| crystal | symmetry | case | method | remark | result | measured |
|---|---|---|---|---|---|---|
| Ge3S2Te | P-3m1 | - | PBEsol | doubtful: the gap is so narrow that the bands may be crossed or inverted | computed smallest valence-to-conduction band gap at the same k-point 0.061 eV | - |
| tetragonal Al4LaRhSi2 | P4/mmm | - | PBEsol | - | volume per atom 18 A^3/atom | - |
| triclinic Al3Gd2LaTe6 | P1 | - | r2SCAN | - | polycrystalline longitudinal sound velocity 3.917 km s⁻¹; shear sound speed (polycrystalline) 2.333 km s⁻¹; θD from the mean sound velocity 252.9 K | - |
| tetragonal InTi5 | P4/mmm | - | r2SCAN | - | calculated density 5.480 g/cm³; average nearest-neighbor distance 2.829 Å; length of lattice vector a 3.380 Å; cell parameter along the c axis 9.393 Å; mean bond length between the Ti site and its 14 nearest neighbours 3.032 Å | - |
| orthorhombic AsCaMgPSr | Cmc2_1 | - | PBEsol | doubtful | ε(0) 18 | - |
| Y2InAlS6 | R3 | - | optB88-vdW | - | formation energy from the elements -1.7 eV atom⁻¹ | - |
| orthorhombic AlBGaSb3 | C222_1 | - | optB88-vdW | doubtful: it includes the strain energy of another functional's geometry | formation energy from the elements 0.1 eV atom⁻¹ | - |
| monoclinic PS2Sb3Se4 | Cm | - | LDA | - | volume per atom 24 A^3/atom | - |
| rhombohedral Ga5InP7Sc | R3m | - | revPBE0+SOC | - | volume per atom 22 A^3/atom | - |
| trigonal Hg3Mg3S4Te2 | P3m1 | - | HISS | - | computed energy band gap 0.9 eV | - |
| rhombohedral Ba2O6RuSc | R-3m | in the Ba2LaRuO6 lattice | PBEsol | doubtful: differences from other cells or methods may come from unequal k-meshes, smearings or other settings | maximum spin magnetic moment on a single atom 1.491 μ_B | unstrained Ba2O6RuSc (Fm-3m): ordered moment = 2.04 μB (for Ru, 3 K, neutron powder diffraction) |
| orthorhombic Se2SnTe2Zn3 | Amm2 | - | LAK | - | conduction-band effective mass 0.31 m₀ | - |
| tetragonal HfInTiZn | P4mm | biaxially strained by +1.2% in the (001) plane | rev-vdW-DF2 | - | DOS within ~0.2 eV of EF 1.042 states/eV per atom; mean Fermi velocity ⟨vF⟩ 2.357 10⁵ m/s; strain energy per atom 2.931 meV per atom; average of the two in-plane principal stresses (tension taken as positive) 1.272 GPa | - |
| hexagonal CdCs2HgSb2 | P-6m2 | - | PET-MAD-S 1.6 (machine-learned potential) | without LO-TO splitting | ω_max(Γ) 157 cm^-1 | - |
| tetragonal CoRu3Sn8 | P422 | - | PBEsol | - | DOS within ~0.4 eV of EF 0.669 states/eV per atom | - |
| pyrite-type stannic oxide | Pa-3 | uniaxial strain ε = +0.5% along [111] | PBEsol | without LO-TO splitting | ω_max(Γ) 629 cm^-1 | unstrained SnO2 (rutile, P42/mnm): highest zone-centre phonon = 782 cm⁻¹ (single crystal, B2g, Raman active) |
| cubic tantalum monocarbide | - | - | HSEsol | - | volume per atom 11 A^3/atom | volume = 11.04 Å³/atom (diffraction) |
| rhombohedral MgSSeZn | R3m | biaxially strained by -1.6% in the (10-10) plane | PBEsol | - | computed smallest valence-to-conduction band gap at the same k-point 1.859 eV | - |
| LaNi2As2 | I4/mmm | - | HSE06 | - | softest optical mode frequency at q = 0 (negative if unstable) 46.38 cm^-1 | - |
| trigonal HfNbO6Y | P-31c | - | PBEsol | - | ε(0) 30 | - |
| rhombohedral HSbSr | R3m | - | PBEsol | - | incompressibility 30 GPa | - |
| trigonal CrK2O2 | P-3m1 | - | HSE06 | - | softest optical mode frequency at q = 0 (negative if unstable) -91.85 cm^-1 | - |
| orthorhombic Al4IrNi2Pt | Pmm2 | - | r2SCAN | doubtful: the k-mesh, or the interpolation on it, may be too coarse | DOS within ~0.2 eV of EF 0.328 states/eV per atom | - |
| hexagonal BrF2Na | P6_3/mmc | at 8 GPa | HLE16 | - | computed energy band gap 2.0 eV | - |